Q: What does PBEsol give for RuCu₂ (Fm-3m, no. 225) (using the CoCu₂ cell parameters)?
A: The magnetic moment is 0.55 μB/atom.

Q: What does PBEsol give for InGa₅N₆ (Cm, no. 8) (-1% (001) biaxial strain)?
A: The maximum first-shell bond length around nitrogen is 2.111 Å and the strain along the (001) plane normal is 0.817 %.

Task: estimate the PBE result for Ba2H3NSe6 (P-62m).
Answer: theoretical VBM–CBM gap 0.23 eV

Task: estimate the PBE result for SrPbTi₂O₆ (P4/mmm, no. 123) (+1.2% (001) biaxial strain).
Answer: lattice constant a 3.998 Å, c 7.841 Å, crystallographic density Dx 6.447 g/cm3, nearest-neighbor distance averaged over all atoms 2.141 Å, minimum distance from Ti to its nearest neighbors 1.948 Å and maximum first-shell bond length around titanium 1.999 Å

Q: What does MACE-MPA-0 (machine-learned potential) give for BeMg₃O₄ (Cm, no. 8)?
A: The softest optical mode frequency at q = 0 (negative if unstable) is -148.8 1/cm.

Q: What does PBE give for NbTiCr₂N₂ (P4mm, no. 99)?
A: The volume is 10.8 Å3/atom.

Q: What does PBE give for AuAlAsI (R3m)?
A: The softest optical mode frequency at q = 0 (negative if unstable) is -29.23 1/cm.

Task: estimate the PBE result for InGaAl2O6 (Cm) (+1.5% biaxial strain in the (010) plane).
Answer: harmonic mean of the directional hole effective masses 3.491 m_e

Q: What does PET-OMat-S (machine-learned potential) give for InGa₃Al₂N₆ (Cm, no. 8) (remark: without LO-TO splitting)?
A: The maximum zone-center phonon frequency (no LO-TO splitting) is 721 1/cm.

Task: estimate the PBE+D3(BJ) result for Hf₃V₂S₂Se₈ (P3m1, no. 156) (+1.6% [1-100] uniaxial strain).
Answer: volume 21.7 Å3/atom

Q: What does PET-OMat-S (machine-learned potential) give for Fe₇Co₅Ni₂ (Cmmm, no. 65)?
A: The volume is 11.5 Å3/atom.

Q: What does rev-vdW-DF2 give for MnCl₂ (C2/m, no. 12)?
A: The volume is 22.2 Å3/atom.

Q: What does PET-OMat-S (machine-learned potential) give for YSc3In3N7 (I4mm) (+5.4% shear strain between [110] and [001])?
A: The total energy per atom referenced to zero strain is 14.21 meV atom⁻¹ and the shear stress is 6.711 GPa.

Task: estimate the PBE result for Cd₃Pb₃Se₂Te₄ (P3m1, no. 156).
Answer: volume 39.5 Å3/atom

Task: estimate the r²SCAN result for NiCu₅ (P4/mmm, no. 123).
Answer: density of states N(E) averaged over approximately EF ± 0.2 eV 0.425 states/eV per atom

Q: What does PBE+D3(BJ) give for SnNb2S6 (P-3m1)?
A: The density of states N(E) averaged over approximately EF ± 0.2 eV is 0.467 states/eV per atom, the isotropic shear modulus μ (Hill approximation) is 31.85 GPa, the E_Hill is 77.50 GPa, the second-order elastic constant C11 is 153.8 GPa, the second-order elastic constant C12 is 36.61 GPa and the second-order elastic constant C13 is 12.69 GPa.

Task: estimate the LDA result for Ni₂Cu₃ (C2/m, no. 12) (-1.2% (001) biaxial strain) (remark: doubtful).
Answer: density of states N(E) averaged over approximately EF ± 0.2 eV 0.761 states/eV per atom

Q: What does PBE0@PBE give for a sheet of InGaSe₂ (in-plane strain: +0.75%, biaxial)?
A: The theoretical min. direct gap is 2.849 eV.

Q: What does rev-vdW-DF2 give for Ca₃SnI₈ (P3m1, no. 156)?
A: The theoretical VBM–CBM gap is 2.07 eV.

Q: What does PW91 give for Na₃NbO₈ (I-42m, no. 121) (-2% (001) biaxial strain)?
A: The harmonic mean of the directional hole effective masses is 6.022 m_e.

Task: estimate the optB88-vdW result for ReWS₂Se₂ (P-6m2, no. 187).
Answer: magnetic moment 0.05 μB/atom

Q: What does PBE give for TaWC₂ (P3m1, no. 156) (-3.6% [1-100] uniaxial strain) (remark: doubtful)?
A: The total energy per atom referenced to zero strain is 5.403 meV atom⁻¹.

Task: estimate the r²SCAN result for zinc-blende GaSb (F-43m, no. 216).
Answer: isotropic shear modulus μ (Hill approximation) 35.31 GPa, E_Hill 86.94 GPa, second-order elastic constant C11 86.89 GPa, second-order elastic constant C12 37.38 GPa and second-order elastic constant C44 44.79 GPa
In the lab, it shows a shear modulus of 35.4 GPa (zincblende, isotropic polycrystal average), a Young's modulus of 85 GPa (polycrystal, 298 K), a C11 of 88.34 GPa (single crystal, 300 K), a C12 of 40.2 GPa (300 K) and a C44 of 43.2 GPa (cubic).

Q: What does LDA give for α-cristobalite-like CO₂?
A: The mean electronic dielectric constant ε∞ is 3.303, the long-wavelength index of refraction (isotropic average) is 1.817 and the ne − no is 0.006.
In the lab, CO2 (cubic) shows a refractive index of 1.4 (at 589 nm, solid CO2).

Q: What does rev-vdW-DF2 give for a sheet of SnGeSeTe (uniaxial strain of +3% parallel to the shortest primitive vector)?
A: The lateral strain ε_lat (in-plane) is -2.547 %.

Task: estimate the PBEsol result for Heusler AuAgZn₂ (using the AuCuZn₂ cell parameters).
Answer: density of states N(E) averaged over approximately EF ± 0.2 eV 0.230 states/eV per atom and average Fermi velocity 14.43 10⁵ m/s

Task: estimate the PET-OMat-S (machine-learned potential) result for HfTaN2 (P4/mmm).
Answer: enthalpy of formation -1.36 eV/atom

Q: What does MACE-MPA-0 (machine-learned potential) give for NaCa₂LaTi₄O₁₂ (P-42m, no. 111) (+0.8% (100) biaxial strain)?
A: The total energy per atom referenced to zero strain is 1.584 meV atom⁻¹ and the average of the two in-plane principal stresses (tension taken as positive) is 2.688 GPa.

Task: estimate the GFN1-xTB (tight binding) result for AgCuBr₂ (P3m1, no. 156) (+1.5% (0001) biaxial strain) (remark: doubtful).
Answer: harmonic mean of the directional hole effective masses 3.156 m_e

Q: What does PW91 give for FeCo₂ (C2/m, no. 12) ((001)-plane biaxial strain: +3%, cell clamped out of plane)?
A: The magnetic moment is 1.99 μB/atom.

Q: What does PBE give for RhCuAl2 (Fm-3m)?
A: The volume is 13.6 Å3/atom.

Q: What does PBEsol give for InGaZnO4 (R3m)?
A: The lattice constant a is 3.318 Å, the c is 25.80 Å, the crystallographic density Dx is 6.359 g/cm3 and the nearest-neighbor distance averaged over all atoms is 1.985 Å.
As measured, InGaZnO4 (R-3m) has a density of 6.1 g/cm³ (single crystal, epitaxial film, X-ray reflectivity).